Calculated properties

Crystal & Symmetry & Case & Theory & Remark & Result & expt. \\
\hline
CaSe$_{4}$TeZn$_{4}$ & Imm2, no. 44 & +1.5% shear strain between [100] and [010] & mBJ & - & theoretical lowest direct band-gap energy E$_{dir}$ 2.388 eV & - \\
wurtzite CdSe & P6$_{3}$mc, no. 186 & at 2 GPa & GGA-PBEsol & - & theoretical lowest direct band-gap energy E$_{dir}$ 0.611 eV & CdSe (hexagonal, P63mc) at ambient pressure: band gap = 1.75 eV \\
AsAuCs$_{2}$ & Cmcm, no. 63 & - & WC & - & theoretical lowest direct band-gap energy E$_{dir}$ 0.946 eV & - \\
AlGaO$_{3}$ & R3c, no. 161 & - & TASK & - & theoretical lowest direct band-gap energy E$_{dir}$ 6.034 eV & AlGaO3 (alloy, R-3c): band gap = 6.45 eV (film, XPS energy-loss onset) \\
rock-salt SrO & Fm-3m & +1% uniaxial strain along [110] & HSE06 hybrid DFT & - & theoretical lowest direct band-gap energy E$_{dir}$ 4.864 eV & unstrained SrO (NaCl structure, Fm-3m): smallest direct gap = 5.79 eV (2 K, at X) \\
HgS$_{2}$Sn & P3m1, no. 156 & - & GGA-PBEsol & doubtful & theoretical lowest direct band-gap energy E$_{dir}$ 0.989 eV & - \\
monoclinic Ba$_{2}$BiO$_{6}$Ta & - & -1% uniaxial strain along [001] & r2SCAN meta-GGA & - & theoretical lowest direct band-gap energy E$_{dir}$ 2.888 eV & Ba2BiO6Ta (R-3): band gap = 3.2 eV (film, 40 nm, optical absorption) \\
ordered BeS$_{0.2}$Te$_{0.8}$ & R3m, no. 160 & - & GGA-PBEsol & - & theoretical lowest direct band-gap energy E$_{dir}$ 1.846 eV & - \\
2H-SnS2 & P-3m1 & +0.8% biaxial strain in the (10-10) plane & HSE06+D3 & - & theoretical lowest direct band-gap energy E$_{dir}$ 2.816 eV; strain energy 0.566 meV atom⁻¹; mean in-plane stress σ$_{∥}$ (positive = tensile) 0.579 GPa & unstrained SnS2 (CdI2 type, P-3m1): smallest direct gap = 2.88 eV (single crystal, forbidden direct transitions, optical absorption) \\
Al$_{2}$N$_{3}$Sc & P3m1, no. 156 & at 4 GPa & HSE06 hybrid DFT & - & theoretical lowest direct band-gap energy E$_{dir}$ 4.275 eV & - \\
AgF$_{4}$Sc & P4/mmm, no. 123 & - & rev-vdW-DF2 & - & theoretical lowest direct band-gap energy E$_{dir}$ 2.570 eV & - \\
Mg$_{2}$STe$_{6}$Zn$_{5}$ & R3m, no. 160 & - & HSE06 hybrid DFT & - & theoretical lowest direct band-gap energy E$_{dir}$ 1.434 eV & - \\
rock-salt InN & Fm-3m, no. 225 & - & HISS & - & theoretical lowest direct band-gap energy E$_{dir}$ 3.024 eV & InN (P63mc): band gap = 0.7 eV (approximate) \\
CoNbSi & F-43m, no. 216 & - & r2SCAN meta-GGA & - & theoretical lowest direct band-gap energy E$_{dir}$ 1.457 eV & - \\
ordered In$_{0.5}$Ga$_{0.5}$P & R3m, no. 160 & - & HSE06 hybrid DFT & - & theoretical lowest direct band-gap energy E$_{dir}$ 1.593 eV & In0.5Ga0.5P (alloy, F-43m): band gap = 1.9 eV (295 K) \\
Mg$_{5}$O$_{6}$Zn & P-4m2, no. 115 & at 6 GPa & HSE06 hybrid DFT & - & theoretical lowest direct band-gap energy E$_{dir}$ 4.065 eV & - \\